First-principles data

## SiGeAs2O in P21
r2SCAN meta-GGA results
E_form: -0.60 eV atom⁻¹

## Mg2Cd4Se3Te3 in P3m1, at 3 GPa
DFT (PBEsol) results
a: 4.342 Å
unit-cell parameter c: 21.25 Å
mass density: 5.350 g/cm³
mean distance to the closest neighbouring atom: 2.624 Å
minimum distance from Te to its nearest neighbors: 2.692 Å
d_max from Te to its first coordination shell: 2.769 Å

## Ti2PbSrO6 in No. 107
rSCAN results
remark: doubtful
me*: 0.77 m_0

## Ga2Tl2SeTe3 in No. 42
DFT-LDA results
remark: doubtful: the gap is so narrow that the bands may be crossed or inverted
computed smallest valence-to-conduction band gap at the same k-point: 0.092 eV

## Al2AgNi in No. 166
WC results
remark: doubtful
density of states within about 0.2 eV of the Fermi energy: 0.355 states/eV per atom

## HfSSe in No. 156, +1.5% biaxial strain in the (0001) plane
DFT-LDA results
remark: without LO-TO splitting
highest Γ-point phonon frequency: 294 cm^-1

## SiGe in Pmma, +2.4% biaxial strain in the (100) plane
r2SCAN+rVV10 results
strain energy: 15.00 meV atom⁻¹
direction-averaged in-plane stress σip (positive for tension): 4.548 GPa

## Cd3Zn2Mg3Te8 in No. 6
DFT (PBEsol) results
remark: doubtful: it includes the strain energy of another functional's geometry
E_form: -0.53 eV atom⁻¹

## ordered Mg0.5Zn0.5O in No. 166
DFT (PBE) results
static dielectric constant κ: 18.3

## ordered AlAs0.5Sb0.5 in No. 160, -1.5% biaxial strain in the (0001) plane
PBE+D3(BJ) results
computed smallest valence-to-conduction band gap at the same k-point: 0.580 eV

## HTiS2 in No. 63
PET-OMat-S (machine-learned potential) results
GH: 31.76 GPa
polycrystalline Young's modulus (Hill): 82.99 GPa
VRH Poisson's ratio: 0.307
longitudinal wave speed cL in a polycrystal: 6.104 km/s
transverse acoustic velocity vT in polycrystalline form: 3.223 km/s
ΘD (elastic): 431.7 K

## half-Heusler yttrium palladium bismuthide
DFT (PBEsol) results
minimum optical phonon frequency ω_min at the Γ point (imaginary modes negative): 130.7 cm^-1

## HfSiC2 in No. 156, +1.5% shear strain between [1-100] and [0001]
DFT (PBE) results
remark: doubtful
one-third of the trace of the high-frequency dielectric tensor: 11.31
mean long-wavelength refractive index: 3.363

## trigonal Se in P3221
r2SCAN meta-GGA results
volume: 29.1 Å^3/atom
experimental value: volume = 27.26 Å³/atom (diffraction)

## HgZn3S3Se in P3m1
DFT (PBE) results
remark: without LO-TO splitting
highest Γ-point phonon frequency: 317 cm^-1

## LaYAl2O6 in P4/mmm
HSE06@PBE results
computed bandgap energy: 4.85 eV